Computed values

Task: estimate the r²SCAN+rVV10 result for CdTl2GeTe4 (I-42m).
Answer: formation energy -0.3 eV/atom

Q: What does DFT (r2SCAN) give for EuB4O7 (Pmn21)?
A: The formation energy is -2.8 eV/atom.

Q: What does DFT (r2SCAN) give for PbBAsO5 (P3_1)?
A: The formation energy is -1.8 eV/atom.

Q: What does DFT (r2SCAN) give for Mg4Se3S (Pm-3m)?
A: The formation energy is -1.5 eV/atom.

Task: estimate the DFT (r2SCAN) result for LaMgAuP2 (P3m1).
Answer: formation energy -1.1 eV/atom

Q: What does r²SCAN+rVV10 give for Sn5Se7 (C2/m)?
A: The formation energy is -0.4 eV/atom.

Q: What does DFT (r2SCAN) give for PbFCl-type strontium fluorobromide?
A: The formation energy is -3.4 eV/atom.

Q: What does DFT (r2SCAN) give for BiSO4F (C2/m)?
A: The formation energy is -1.7 eV/atom.

Task: estimate the r²SCAN+U result for double perovskite WCoCa2O6.
Answer: formation energy -2.6 eV/atom

Task: estimate the r²SCAN+rVV10 result for triclinic thallium antimony sulfide.
Answer: formation energy -0.4 eV/atom

Q: What does DFT (r2SCAN) give for rhodium monotelluride (P6_3/mmc)?
A: The formation energy is -0.3 eV/atom.

Q: What does DFT (r2SCAN) give for CuF3 (R-3c)?
A: The formation energy is -1.7 eV/atom.

Task: estimate the r²SCAN+rVV10 result for PaSb2 (P4/nmm).
Answer: formation energy -0.6 eV/atom

Task: estimate the DFT (r2SCAN) result for TaNaN2 (R-3m).
Answer: formation energy -1.1 eV/atom

Q: What does DFT (r2SCAN) give for SnZnAsP (Cc)?
A: The formation energy is -0.3 eV/atom.

Task: estimate the DFT (r2SCAN) result for Cd3O2S (Cc).
Answer: formation energy -1.0 eV/atom

Q: What does DFT (r2SCAN) give for chalcopyrite AlGaAs2 (I-42d)?
A: The formation energy is -0.5 eV/atom.

Q: What does DFT (r2SCAN) give for LaCu2O4 (I41/a)?
A: The formation energy is -1.9 eV/atom.

Task: estimate the DFT (r2SCAN) result for MgBa3GeN4 (Pnna).
Answer: formation energy -0.8 eV/atom

Q: What does r²SCAN+rVV10 give for Bi2TeS2 (R3m)?
A: The formation energy is -0.4 eV/atom.

Task: estimate the r²SCAN+rVV10 result for TaAgK2S4 (Fddd).
Answer: formation energy -1.2 eV/atom

Task: estimate the DFT (r2SCAN) result for PdHfF6 (Fm-3m).
Answer: formation energy -3.0 eV/atom

Task: estimate the DFT (r2SCAN) result for Ru2PrP2 (I4/mmm).
Answer: formation energy -1.1 eV/atom

Task: estimate the DFT (r2SCAN) result for AuNb(PO4)2 (C2/m).
Answer: formation energy -2.2 eV/atom

Task: estimate the DFT (r2SCAN) result for MnCa2As2 (Cmc2_1).
Answer: formation energy -1.2 eV/atom

Q: What does DFT (r2SCAN) give for YNaP2S6 (P-1)?
A: The formation energy is -1.1 eV/atom.

Q: What does r²SCAN+rVV10 give for Sr2MnAs2 (Ibam)?
A: The formation energy is -1.2 eV/atom.

Task: estimate the DFT (r2SCAN) result for HfTeO5 (C2/c).
Answer: formation energy -2.2 eV/atom

Task: estimate the DFT (r2SCAN) result for Y2CF2 (P-3m1).
Answer: formation energy -2.7 eV/atom

Task: estimate the r²SCAN+rVV10 result for cesium magnesium iodide (P6_3/mmc).
Answer: formation energy -1.5 eV/atom

Task: estimate the r²SCAN+rVV10 result for rhombohedral yttrium oxychloride.
Answer: formation energy -3.5 eV/atom
As measured, YOCl (P4/nmm) has a formation enthalpy of -1020 kJ/mol, or -3.53 eV/atom (powder, 298 K, oxide melt drop solution calorimetry).

Q: What does DFT (r2SCAN) give for zinc thiogallate (P-42m)?
A: The formation energy is -0.9 eV/atom.